Simulation summary

Crystal & Symmetry & Case & measured & Theory & Result \\
\hline
SrGa$_2$Te$_4$ & Cccm, orthorhombic & - & SrGa2Te4 (I4/mcm): band gap = 0.93 eV (powder, 295 K, diffuse reflectance) & DD-PBE0 & computed E$_g$ (direct) 1.283 eV \\
Na$_2$CaSnBr$_6$ & R3, rhombohedral & - & - & DFT-r2SCAN & computed E$_g$ (direct) 3.768 eV \\
strontium thioaluminate (SrAl$_2$S$_4$) & I422, tetragonal & - & - & DFT-r2SCAN & computed E$_g$ (direct) 4.430 eV \\
Y$_3$Sc$_2$Ga$_2$N$_7$ & I4/mmm, tetragonal & in the Y$_3$Sc$_2$In$_2$N$_7$ lattice & - & HSE12s & computed E$_g$ (direct) 1.358 eV \\
ordered InTa$_{0.5}$Nb$_{0.5}$O$_4$ & P2, monoclinic & ε$_{biax}$ = +1.5% in the (010) plane, all other strains zero & - & N12-SX & computed E$_g$ (direct) 5.127 eV \\
Sr2MgBi2 & Cmc21 & - & - & TASK & computed E$_g$ (direct) 2.085 eV \\
Ba2Zn3CdO6 & C2 & - & - & DFT-HSE06 & computed E$_g$ (direct) 2.673 eV \\
InGaSb2 & Pmn21 & - & Ga0.5In0.5Sb (alloy, F-43m): band gap = 0.34 eV & HISS & computed E$_g$ (direct) 0.593 eV \\
ScInSe$_2$ & P6$_3$/mmc, hexagonal & - & - & evGW@r²SCAN & computed E$_g$ (direct) 2.558 eV \\
Al$_3$As$_2$Sb & P3m1, trigonal & +1% biaxial strain parallel to (0001) & - & PBEsol+D3 & computed E$_g$ (direct) 0.724 eV \\
Zr2TiS2Se4 & P-3m1 & - & - & HSE06+D3(BJ) & computed E$_g$ (direct) 0.391 eV \\
HgHfF6 & R-3 & - & - & DFT-PBEsol & computed E$_g$ (direct) 4.297 eV \\
KRhS$_2$ & P-3m1, trigonal & - & - & DFT-HSE06 & computed E$_g$ (direct) 2.504 eV \\
CaMg2P2 & P-3m1 & -1.2% uniaxial strain along [0001] & - & DFT-PBEsol & computed E$_g$ (direct) 2.340 eV \\
M-type LuTaO4 & C2/c & -2.4% biaxial strain in the (001) plane, other dimensions held & - & r²SCAN+SOC & computed E$_g$ (direct) 4.508 eV \\
Na$_4$ZnAs$_2$ & R-3m, rhombohedral & -1.6% biaxial strain parallel to (0001) & - & DFT-r2SCAN & computed E$_g$ (direct) 1.161 eV \\
ordered In$_{0.25}$Ga$_{0.75}$N & R3m, rhombohedral & - & In0.25Ga0.75N (alloy, P63mc): band gap = 2.55 eV (film, 105 nm, 295 K, optical transmission) & HLE17 & computed E$_g$ (direct) 1.047 eV \\
Na$_2$PtS$_2$ & Immm, orthorhombic & - & - & DFT-HSE06 & computed E$_g$ (direct) 2.679 eV; hole effective mass (harmonic mean over directions) 1.043 m₀ \\
SnSSe & I4$_1$md, tetragonal & uniaxial strain ∥ [110]: +1.5% & - & BLYP & computed E$_g$ (direct) 0.713 eV \\
CdPb2S3 & Immm & on the lattice of MgPb2S3 & - & DFT-HSE06 & computed E$_g$ (direct) 1.714 eV \\
KHg2InSe4 & I222 & - & - & DFT-PBEsol & computed E$_g$ (direct) 1.468 eV \\
MgPb2ZnSe4 & P-42m & on the lattice of MgCd2ZnSe4 & - & HSEsol & computed E$_g$ (direct) 1.021 eV \\
ordered Mg$_{0.75}$Hg$_{0.25}$S & P-43m, cubic & +1% biaxial strain parallel to (110) & - & rSCAN & computed E$_g$ (direct) 2.361 eV \\
BeZn2SeTeS & Cm & - & - & DFT-HSE06 & computed E$_g$ (direct) 2.393 eV \\